DFT results

With HSEsol, we obtain for trigonal InGaNAs (P3m1, no. 156) a theoretical bandgap of 0.0 eV.
Calculations on orthorhombic Hf2ZrTi2N5 (Imm2, no. 44) with LDA (remark: doubtful: it includes the strain energy of another functional's geometry) yield an E_form of -2.3 eV/atom.
With PET-OMat-S (machine-learned potential), we obtain for an ultrathin sheet of Cd2AsI (remark: without LO-TO splitting) a highest Γ-point phonon frequency of 200 cm⁻¹.
Calculations on CaCu5-type SrCu5 (+3% equibiaxial strain in (0001)) with r2SCAN yield an average volume per atom of 16 A^3/atom. Measurements on unstrained SrCu5 (P6/mmm) find a volume of 16.21 Å³/atom (diffraction).